Calculated properties

Within DFT-PBE, Zr2MoSnTe8 in P2/m is found to have a volume per atom of 31 Å³ per atom.

Fe2CuNi5 in Pmmm (+0.5% (001) biaxial strain) was studied in EAM (force field), where its volume per atom equals 11 Å³ per atom.

FeCo7 in Fmmm (-2% (010) biaxial strain) was studied in EAM (force field), where its volume per atom equals 11 Å³ per atom.

In the lab, Bi2O2Se (I4/mmm) shows a volume of 18.49 Å³/atom (diffraction). bismuth oxyselenide in R3m was studied in rev-vdW-DF2, where its volume per atom equals 20 Å³ per atom.

WRe in Cmmm (-2% (100) biaxial strain) was studied in DFT-PBE, where its volume per atom equals 15 Å³ per atom.

In2SbAs in P-4m2 was studied in revPBE+D3(BJ), where its volume per atom equals 31 Å³ per atom.

MoC2 in P6222 was studied in PET-OMat-S (machine-learned potential), where its volume per atom equals 9 Å³ per atom.

Within PET-MAD-S 1.6 (machine-learned potential), NaLiCl2 in P4/mmm (-4.5% (001) biaxial strain) is found to have a volume per atom of 18 Å³ per atom.

Within DFT-r2SCAN, AlB3N4 in P-4m2 (+3% (110) biaxial strain) is found to have a volume per atom of 7 Å³ per atom.

Measurements on InN (P63mc) find a volume of 15.39 Å³/atom (diffraction). Within DFT-PBE, rock salt indium mononitride in Fm-3m is found to have a volume per atom of 13 Å³ per atom.

Within rev-vdW-DF2, ZrVW in Imma (-0.5% (001) biaxial strain) is found to have a volume per atom of 17 Å³ per atom.

CdZn3S2Te2 in Cmm2 (-1% (010) biaxial strain) was studied in DFT-PBEsol, where its volume per atom equals 24 Å³ per atom.

Within PBE+D3(BJ), Sn2Pt2S7Se in P3m1 is found to have a volume per atom of 20 Å³ per atom.

Within rev-vdW-DF2, TaSi2C3 in Imm2 is found to have a volume per atom of 12 Å³ per atom.

TiNbN2 in P-6m2 was studied in DFT-PBEsol, where its volume per atom equals 10 Å³ per atom.

SrCaCu2O4 in P4/mmm (+0.5% (001) biaxial strain) was studied in DFT-PBEsol, where its volume per atom equals 12 Å³ per atom.